First-principles data

We ran LDA on Cu2LiSi (Fm-3m) (pressurized to 20 GPa) and found that its frequency of the lowest Γ-point optical mode (negative values denote imaginary frequencies) is 195.0 cm-1.

We ran DD-r2SCANH+SOC on HgZn3SeTe3 (Amm2) and found that its theoretical bandgap energy is 0.87 eV.

We ran r2SCAN+D3(BJ)-ATM on AuBaO2 (C2/m) and found that its average volume per atom is 17.9 Å3/atom.

When CuMo (P4/mmm) is calculated with PET-OMAD-S (machine-learned potential), the frequency of the lowest Γ-point optical mode (negative values denote imaginary frequencies) is 154.2 cm-1.

We ran HSE06 on Al3TaTi2 (Cmmm) and found that its bulk elastic modulus is 136 GPa.

When ZnNaAsO4 (I-4) is calculated with PBEsol, the elastic tensor component C33 is 52.80 GPa, the elastic tensor component C44 is 20.90 GPa, the Poisson's ratio (Hill) is 0.349, the longitudinal wave speed cL in a polycrystal is 4.484 km/s, the transverse elastic wave velocity in the polycrystal is 2.157 km/s and the Debye temperature (elastic) is 292.6 K.

We ran r2SCAN on Ga2Al5InN8 (Pm) and found that its average volume per atom is 11.2 Å3/atom.

When MoNb4 (I4/m) (biaxially strained by +0.5% in the (001) plane) is calculated with HSEsol, the average volume per atom is 17.0 Å3/atom.

When La2CN2O2 (P-3m1) is calculated with HSE06+BSE (remark: doubtful), the binding energy of the lowest zero-momentum exciton is 0.774 eV and the n(589 nm) with excitonic effects is 2.088.

When ZnTi2Si (P4/mmm) is calculated with PBEsol, the basal-plane ρλ is 7.970 10⁻¹⁶ Ω m², the Poisson's ratio (Hill) is 0.350, the longitudinal wave speed cL in a polycrystal is 5.882 km/s, the transverse elastic wave velocity in the polycrystal is 2.826 km/s and the Debye temperature (elastic) is 388.9 K.

We ran PBEsol on FeNb2 (P-3m1) (with the lattice vectors of Nb2Ru) and found that its frequency of the lowest Γ-point optical mode (negative values denote imaginary frequencies) is 144.1 cm-1.

We ran MACE-MPA-0 (machine-learned potential) on InPbCsCl6 (P312) and found that its bulk elastic modulus is 9 GPa.

When Sn2HgCdS2 (Pm) is calculated with PBEsol, the crystal density is 6.801 g/cm³, the avg. NN distance rNN is 2.680 Å, the average distance from Hg to its 6 nearest neighbors is 3.018 Å and the average distance from Cd to its 6 nearest neighbors is 3.004 Å.

When Cd4S2SeTe (R3m) (-0.75% [1-100] uniaxial strain) is calculated with r2SCAN, the frequency of the lowest Γ-point optical mode (negative values denote imaginary frequencies) is 23.98 cm-1.

We ran PBEsol on CaY2AlO (P4/mmm) and found that its room-temperature resistivity is 24.5 μΩ·cm.

We ran HSE06 on Cu4K4SeS3 (Imm2) (biaxially strained by -1.2% in the (010) plane) and found that its d_max from Cu to its first coordination shell is 2.397 Å and its ε⊥ (normal to the (010) plane) is 0.646 %.

We ran optB88-vdW on TiMoAgAl (Pmmm) and found that its average DOS within approximately ±0.2 eV of the Fermi level is 0.496 states/eV per atom and its average vF is 3.200 10⁵ m/s.

We ran LDA on Ga4In2Sb5P (Cm) (remark: doubtful: it includes the strain energy of another functional's geometry) and found that its ΔHf is -0.12 eV atom⁻¹.

We ran PBEsol on Zn5HgSe6 (C222) and found that its bulk elastic modulus is 62 GPa.

We ran PBEsol on GaAlAs2 (Pmm2) and found that its average volume per atom is 22.8 Å3/atom.

When Al9WTa2 (Fmmm) is calculated with HSE06, the average DOS within approximately ±0.4 eV of the Fermi level is 0.255 states/eV per atom.

When In2CoSc3 (P4/mmm) is calculated with r2SCAN, the ΔHf is -0.53 eV atom⁻¹.

We ran MACE-MPA-0 (machine-learned potential) on Sn4Ag (Ccce) and found that its average volume per atom is 26.4 Å3/atom.

We ran r2SCAN on Pd4Cr (I4/m) (remark: not the ground state) and found that its average volume per atom is 14.8 Å3/atom.

When wolframite-type TaInO4 (-0.5% [010] uniaxial strain) is calculated with PBEsol, the elastic strain energy is 0.149 meV atom⁻¹ and the uniaxial stress σ (positive in tension) is -0.789 GPa.

We ran r2SCAN+rVV10 on VN (I4_1md) and found that its average volume per atom is 8.5 Å3/atom. Experiment gives VN (Fm-3m) a volume of 8.77 Å³/atom (diffraction).

We ran DD-RSH-CAM on MgHg2Zn3Te6 (P3m1) (-1.2% uniaxial strain along [0001]) and found that its theoretical bandgap energy is 1.41 eV.

We ran PBEsol on MoW2Nb (F-43m) and found that its bulk elastic modulus is 277 GPa.

We ran SG4 on Ag2Au4La (I4/mmm) and found that its average DOS within approximately ±0.2 eV of the Fermi level is 0.545 states/eV per atom.

We ran HSE06 on antiperovskite AlTi3C (+2.25% [110] uniaxial strain) and found that its theoretical bandgap energy is 0.00 eV.

We ran EAM (force field) on Ti5W (R32) (with the lattice vectors of WAl5) (remark: doubtful: it relaxed to a cell whose proportions differ from the given one's by over 8%) and found that its frequency of the lowest Γ-point optical mode (negative values denote imaginary frequencies) is 98.76 cm-1.

When GaCuPdIr (F-43m) (biaxially strained by -2% in the (001) plane) is calculated with PET-MAD-S 1.6 (machine-learned potential) (remark: without LO-TO splitting), the ω_max(Γ) is 228 cm-1.